Calculated properties

With r²SCAN, we obtain for KAcO2 in P63/mmc an optical dielectric constant of 3.36, a minimum optical vibrational frequency of 25 cm^-1, a highest phonon frequency at Γ with the non-analytical term correction of 460 cm^-1 and a ν(K) for oscillation in unison with its own images of 118 cm^-1.

With r2SCAN+rVV10, we obtain for Ge7SiAs8Se8 in Fdd2 a min. optical phonon freq. (Γ point) of 26 cm^-1 and a highest phonon frequency at Γ with the non-analytical term correction of 436 cm^-1.

With r2SCAN, from the optical spectrum, we obtain for ordered Na0.5Li2.5Sn in P4/mmm, #123 a free-carrier plasma energy of 5.16 eV.

With a calculation of effective masses (r2SCAN on HSE06's structure, without spin-orbit coupling), we obtain for Na2InGaO4 in I-4 a hole effective mass in the lightest direction of 1.54 mₑ, an effective hole mass mh* along the direction of largest mass of 3.13 mₑ, a splitting between the top two valence bands at the VBM of 0.17 eV, a smallest splitting between the lowest and next conduction bands near the conduction band minimum of 4.58 eV and a smallest energy separation to the next band among states near the valence band maximum of 0.09 eV.

Calculations on ScSI in Pmmn, #59 with r2SCAN+D4, averaged at 300 K yield an average hole effective mass of 0.50 mₑ.

With PBEsol, at 300 K with vibrations, we obtain for Al4ZrN5 in R3m, #160 a vibrationally corrected PBEsol equilibrium volume at room temperature of 10.96 Å³/atom.

Calculations on Ag2TiOF4 in Pnma, #62 with r2SCAN+rVV10 yield a calculated Kane energy parameter of the lowest vertical band-to-band transition of 0.26 eV.

In the lab, ZrTiO4 (Pbcn) shows a refractive index of 2.2 (film, at 500 nm). Calculations on ZrTiO4 in Pca21 with r2SCAN, of the electrons alone, at long wavelengths yield a n of 2.370 and a birefringence of 0.173.

Calculations on LiZr2MoIn2 in P4/mmm with isotropic Eliashberg theory in PBEsol yield an isotropic Migdal–Eliashberg critical temperature of 5.7 K.

With GGA-PBEsol, we obtain for TlPb3Se3S in Pm-3m, #221 an ω_log of 7.2 meV, a London magnetic penetration depth of the defect-free crystal of 122 nm, a coherence length ξ of the defect-free superconductor of 63 nm, a superconducting gap variation over the Fermi surface of 112 % and a λep⟨(ħω)²⟩ of 67 meV².

With r2SCAN, for the best-conducting or the mean polarisation, we obtain for YPdGa2 in Cmcm, #63 a first plasmon energy Ep (best-conducting or mean polarisation) of 13.89 eV.

With r²SCAN, we obtain for Ba2ScSbO6 in Fm-3m a V/N of 13.9 Å³/atom.

With r²SCAN, we obtain for CaIn2Sn in P4/mmm, #123 a ρ of 6.19 g/cm³, an E_compound − E_competing phases of 39 meV/atom, a cohesive energy (E_coh) of 2.94 eV atom⁻¹ and an electronic density of states at the Fermi level N(EF) of 0.44 per eV per atom.

With r2SCAN, of the electrons alone, at long wavelengths, we obtain for ordered K0.5Na0.5IO3 in P21/c, #14 a n of 1.710 and a birefringence of 0.128.

As measured, SrNiF6 (R-3m) has a volume of 12.02 Å³/atom (diffraction). With r2SCAN+U, we obtain for SrNiF6 in R-3, #148 a V/N of 11.9 Å³/atom.

With linear response in PBEsol, we obtain for Ac3Pt5 in P-62m, #189 an electron-phonon mass enhancement parameter λ of 0.26.

With r²SCAN, we obtain for Y3Ir in Pnma a ρ of 7.01 g/cm³, an E_compound − E_competing phases of 2 meV/atom, a cohesive energy (E_coh) of 5.47 eV atom⁻¹ and an electronic density of states at the Fermi level N(EF) of 0.97 per eV per atom.

With r²SCAN, we obtain for Rb2Pd3S4 in Fmmm, #69 a V/N of 25.0 Å³/atom.

Calculations on Sc3ZnC in Pm-3m, #221 with r²SCAN yield a V/N of 18.1 Å³/atom.

Calculations on LiRhH3 in Pm-3m, #221 with GGA-PBEsol yield a heat of formation of -0.37 eV atom⁻¹.

Calculations on MgPd2Cd2 in I4/mmm with r²SCAN yield a room-temperature resistivity of 7.6 uOhm cm.

Calculations on Pd2AlI in I4/mmm, #139 with rev-vdW-DF2 yield a V/N of 21.2 Å³/atom.

Calculations on AgBrF in P4/mmm with optB86b-vdW yield a V/N of 20.9 Å³/atom.

With r²SCAN, we obtain for potassium oxide in P-62m, #189 a calculated smallest valence-to-conduction band separation at the same k-point of 2.67 eV.